DFT results

crystal & space group & case & theory & result & observed \\
\hline
trigonal Sn₂S₂SeTe & No. 156 & - & HSE & electronic density of states near the Fermi level (within about 0.2 eV) 0.154 states/eV per atom & - \\
hexagonal SnZr₆Al & No. 187 & lattice parameters set to MgZr₆Sn values & r²SCAN & electronic density of states near the Fermi level (within about 0.2 eV) 0.638 states/eV per atom & - \\
orthorhombic PdTi₅ & No. 65 & +3% uniaxial strain parallel to [100] & BEEF-vdW & electronic density of states near the Fermi level (within about 0.2 eV) 1.548 states/eV per atom; E_strained − E_unstrained 1.798 meV atom⁻¹; σ_uniaxial (tensile > 0) 1.689 GPa & - \\
D03 Fe₃Ge & - & ε_biax = +3% in the (110) plane & DFT-LDA & electronic density of states near the Fermi level (within about 0.2 eV) 0.901 states/eV per atom; Fermi-surface average of vF 2.587 10⁵ m/s; spin polarisation of the electronic states near the Fermi level -26.27 %; largest local spin magnetic moment μ_spin 2.518 μB & unstrained Fe3Ge (Pm-3m): ordered moment = 2.2 μB (for Fe, by magnetisation measurements) \\